Calculated properties

SevenNet-0 (machine-learned potential) run on ZnCuAl4O8 (F-43m) finished: E_form = -2.5 eV per atom
revTPSS run on MgSn3O4 (Pmm2) (remark: doubtful: it includes the strain energy of another functional's geometry) finished: E_form = -1.6 eV per atom
MACE-MPA-0 (machine-learned potential) run on Li2TaNbS6 (R3) finished: E_form = -0.9 eV per atom
DFT (LDA) run on BN (P-6m2) finished: E_form = -1.6 eV per atom; vs experimental value: BN (phase not stated): formation enthalpy = -248.3 kJ/mol (298 K)
PBE+D3(BJ) run on ordered GaTe0.5Se0.5 (R3m) finished: E_form = -0.4 eV per atom
MACE-MPA-0 (machine-learned potential) run on SrTe2O6 (Cmcm) finished: E_form = -1.7 eV per atom
DFT (r2SCAN) run on Ag2As2S3Se3 (Cm) (remark: doubtful: it includes the strain energy of another functional's geometry) finished: E_form = 0.0 eV per atom
r²SCAN+D4 run on Bi3Se4 (R-3m), sheet, 1 layer finished: E_form = -0.3 eV per atom
rVV10 run on TaTi2Se6 (C2/m) finished: E_form = -1.0 eV per atom
DFT (LDA) run on PdNb2S6 (C2/m), isolated sheet, layer count 1 (remark: doubtful: it includes the strain energy of another functional's geometry) finished: E_form = -0.9 eV per atom
DFT (LDA) run on TaNbWSe4S2 (Cm) (remark: doubtful: it includes the strain energy of another functional's geometry) finished: E_form = -0.9 eV per atom
DFT (r2SCAN) run on MoW2O9 (P-3m1) (remark: doubtful: it includes the strain energy of another functional's geometry) finished: E_form = -2.2 eV per atom
MACE-MPA-0 (machine-learned potential) run on BiSbTe3 (C2/m), isolated sheet, layer count 1 (remark: doubtful: it includes the strain energy of another functional's geometry) finished: E_form = -0.2 eV per atom
DFT (PBEsol) run on TiSiO4 (Cmmm) finished: E_form = -2.9 eV per atom
DFT (PBE) run on tin(IV) oxide (SnO2) (I-42d) finished: E_form = -1.3 eV per atom; vs experimental value: SnO2 (P42/mnm): formation enthalpy = -138.2 kcal/mol
DFT (PBE) run on Li4Fe4S4TeSe3 (P3m1) finished: E_form = -0.4 eV per atom
DFT (PBE) run on magnesium metasilicate (MgSiO3) (C2/m) finished: E_form = -2.6 eV per atom; vs experimental value: MgSiO3 (Pbca): formation enthalpy = -1546 kJ/mol (298.15 K, critical evaluation of calorimetric and phase-equilibrium data)
DFT (PBE) run on Tl4Al4P4Sb3As (P3m1) finished: E_form = 0.0 eV per atom
PBE+D3(BJ) run on CSi3 (P3m1) (remark: doubtful: it includes the strain energy of another functional's geometry) finished: E_form = 0.3 eV per atom
DFT (LDA) run on cubic zirconium(III) nitride (remark: doubtful: it includes the strain energy of another functional's geometry) finished: E_form = -2.2 eV per atom; vs experimental value: formation enthalpy = -1.894 eV/atom (B1)
DFT (r2SCAN) run on Ag2MgGeS4 (Ama2) (remark: doubtful: it includes the strain energy of another functional's geometry) finished: E_form = -0.6 eV per atom
revPBE run on Cd5ZnO6 (C2/m) finished: E_form = -1.0 eV per atom
DFT (PBEsol) run on Si8Ge3C5 (I-4m2) finished: E_form = 0.3 eV per atom
PET-MAD-S 1.6 (machine-learned potential) run on LuLaTe6 (Amm2), isolated sheet, layer count 1 (remark: doubtful: it includes the strain energy of another functional's geometry) finished: E_form = -1.1 eV per atom